Simulation summary

compound, symmetry, case, method, remark, result, expt.
orthorhombic MgHg2S3, "Immm, orthorhombic", lattice fixed to that of MgCd2S3, DFT (LDA), -, density of states within about 0.2 eV of the Fermi energy 0.289 states/eV per atom, -
delta′-dititanium nitride, "I4_1/amd, tetragonal", biaxially strained by -3% in the (100) plane, AM05, -, cell volume per atom 11.8 Å^3/atom, unstrained Ti2N (I41/amd): volume 12.58 Å³/atom (diffraction)
cubic Hf3ZrCN3, "Pm-3m, cubic", -, hybrid DFT (HSE06), -, density of states within about 0.2 eV of the Fermi energy 0.206 states/eV per atom, -
tetragonal PdPt5Cu2, "I4/mmm, tetragonal", -, DFT (r2SCAN), -, enthalpy of formation -0.13 eV/atom, -
trigonal Hf2TiTe6, "P-3m1, trigonal", biaxially strained by -1% in the (0001) plane, r2SCAN+D3(BJ), without LO-TO splitting, highest phonon wavenumber at q = 0 (without LO–TO splitting) 260 cm⁻¹, -
cubic Ba2GaSbO6, "Fm-3m, cubic", -, DFT (r2SCAN), -, conduction-band effective mass 0.18 m0, -
tetragonal ZrPd8, "I4/mmm, tetragonal", -, PBEsol+DMFT, -, largest long-lived d-shell local moment in the paramagnetic state 0.044 μB; highest instantaneous on-site magnetic moment of the d electrons 0.700 μB; quasiparticle mass enhancement 1.080, -
BaTa2P2, I4/mmm, on the lattice of BaV2P2, SOGGA11, -, density of states within about 0.2 eV of the Fermi energy 0.387 states/eV per atom, -